First-principles data

formula	symmetry	case	theory	remark	result	experiment
Rb<sub>2</sub>Zn<sub>3</sub>GeP<sub>4</sub>	C222	-	r2SCAN+rVV10	-	net magnetic moment μ 0.0 μ_B/atom	-
SrYGa<sub>3</sub>O<sub>7</sub>	Cmm2	-	HSE06 hybrid DFT	-	calculated smallest direct gap 4.96 eV; calculated SOC-corrected band gap 4.95 eV	-
pyrochlore Dy<sub>2</sub>Sn<sub>2</sub>O<sub>7</sub>	-	-	r2SCAN meta-GGA	-	crystallographic density D<sub>x</sub> 7.99 g cm⁻³; signed distance to the hull of all other phases (positive above) -69 meV per atom	-
IrB<sub>2</sub>(110) surface	Pmmn	-	r2SCAN meta-GGA	-	work function φ 4.9 eV	-
Zr<sub>15</sub>RuO<sub>32</sub>	P1	-	r2SCAN meta-GGA	-	average volume per atom 11 Å3/atom	-
ScTi<sub>2</sub>Co<sub>3</sub>(001) surface	P4/mmm	-	r2SCAN meta-GGA	-	E<sub>ads</sub>(H) from r2SCAN -0.94 eV; OH adsorption energy using the regularized-restored SCAN (r²SCAN) functional -2.509 eV; r²SCAN adsorption energy difference ΔE_H − ΔE_OH 1.57 eV	-
antifluorite K<sub>2</sub>Se	Fm-3m	-	HSE06 hybrid DFT	-	calculated smallest direct gap 3.20 eV; calculated SOC-corrected band gap 2.96 eV	-
Nd2PtO4	Cmce	-	DD-r2SCANH	4f levels left out	calculated E<sub>gap</sub> 2.2 eV	-
Tl3(CO3)F	P21	-	r2SCAN+rVV10	-	incompressibility 32 GPa	-
Hf2Al3	Fdd2	(100) surface	r2SCAN meta-GGA	-	molecular CH<sub>4</sub> adsorption energy (DFT, r2SCAN) -0.29 eV	-
ScTaOs2	Fm-3m	-	r2SCAN meta-GGA	-	average volume per atom 16 Å3/atom	-
ZrNi<sub>3</sub>Ge<sub>2</sub>	C2/m	-	r2SCAN meta-GGA	-	crystallographic density D<sub>x</sub> 8.25 g cm⁻³; signed distance to the hull of all other phases (positive above) 16 meV per atom; cohesion energy 5.11 eV atom⁻¹; total density of states (TDOS) at E<sub>F</sub> 0.51 per eV per atom	-
MAX-phase V<sub>2</sub>GaN(10-10) surface	-	-	r2SCAN+rVV10	-	work function φ 4.0 eV	-
Pb4SeS3	R-3m	-	HSE06 hybrid DFT	-	calculated E<sub>gap</sub> 0.8 eV	-
MgZnSe2	Pmn21	Cu on Zn's site	the study of a defect (r2SCAN+rVV10, against HSE06's band edges, with one trapped carrier's self-interaction removed)	-	E<sub>form</sub> (mid-gap Fermi level, growth conditions favoring the defect) 0.26 eV; ΔH<sub>f</sub> of the defect at E<sub>F</sub> = E<sub>VBM</sub> + E<sub>g</sub>/2 on its energetically preferred site, in its most favorable growth limit 0.26 eV	-
Ni<sub>2</sub>SiO<sub>4</sub> spinel	-	-	r2SCAN+U, Reuss's bound at 300 K	-	Reuss-averaged bulk modulus at 300 K from r2SCAN with a Hubbard U correction 216.3 GPa	bulk modulus 226 GPa (spinel, single crystal, 298 K, adiabatic)
cubic Cs<sub>3</sub>AlF<sub>6</sub>	Fm-3m	-	r2SCAN+rVV10	-	enthalpy of formation -3.5 eV atom⁻¹	-
In<sub>2</sub>HfBr<sub>6</sub>(0001) surface	R-3	-	r2SCAN+rVV10	-	semi-local DFT electron affinity (EA) 3.72 eV; VBM depth below vacuum (semi-local functional) 6.49 eV	-
La2Si3O9	P63/m	-	r2SCAN meta-GGA	-	crystallographic density D<sub>x</sub> 4.16 g cm⁻³; signed distance to the hull of all other phases (positive above) 42 meV per atom; cohesion energy 6.72 eV atom⁻¹	-
Ca<sub>3</sub>N<sub>2</sub>	C2/m	-	r2SCAN+rVV10	-	net magnetic moment μ 0.0 μ_B/atom	-
chalcopyrite CdSiAs<sub>2</sub>	-	-	HSE06 hybrid DFT	-	calculated smallest direct gap 1.43 eV; calculated SOC-corrected band gap 1.38 eV; crystallographic density D<sub>x</sub> 5.03 g cm⁻³; signed distance to the hull of all other phases (positive above) -42 meV per atom	band gap 1.6 eV, band gap 1.55 eV, density 5.117 g/cm³ (chalcopyrite, X-ray)
MgIn<sub>2</sub>Te<sub>2</sub>Se<sub>2</sub>	C2	-	HSE06+D3	-	calculated smallest direct gap 1.94 eV; calculated SOC-corrected band gap 1.78 eV; crystallographic density D<sub>x</sub> 5.23 g cm⁻³; signed distance to the hull of all other phases (positive above) 54 meV per atom	-
8H-SiC	-	substitutional B impurity at the Si site	the study of a defect (r2SCAN, against HSE06's band edges, with one trapped carrier's self-interaction removed)	-	dopant defect formation energy with E<sub>F</sub> at the centre of the gap 1.64 eV	-
Mg<sub>2</sub>Zr<sub>2</sub>Ti	I4/mmm	-	r2SCAN meta-GGA	-	enthalpy of formation 0.0 eV atom⁻¹	-